Calculated properties

When CsLaS₂ (No. 166) is calculated with HSE06@PBE, the calculated minimum direct band gap is 3.516 eV.
We ran PBEsol0 on Bi2S3 (R-3m) and found that its calculated minimum direct band gap is 1.901 eV. Measurements on Bi2S3 (Pnma) find a smallest direct gap of 1.7 eV (electrodeposited film).
We ran GGA-PBE on Cs₂GeCl₃I₃ (No. 160) (same cell size and shape as Cs₂SnCl₃I₃) and found that its calculated minimum direct band gap is 0.317 eV.
When InAlP₂ (No. 156) is calculated with DFT-LDA, the calculated minimum direct band gap is 1.256 eV. As measured, In0.5Al0.5P (zincblende random alloy, F-43m) has a smallest direct gap of 2.6 eV (film, low-temperature optical absorption).
We ran GGA-PBE on HfSnTe₄ (No. 82) and found that its calculated minimum direct band gap is 0.586 eV.
We ran GGA-PBE on GaNbO₄ (No. 26) and found that its calculated minimum direct band gap is 2.589 eV.
When HfSiO4 (C2/m) is calculated with GGA-PBEsol, the calculated minimum direct band gap is 4.829 eV.
We ran TPSS on 2H-CuAlO₂ (No. 194) and found that its calculated minimum direct band gap is 2.639 eV.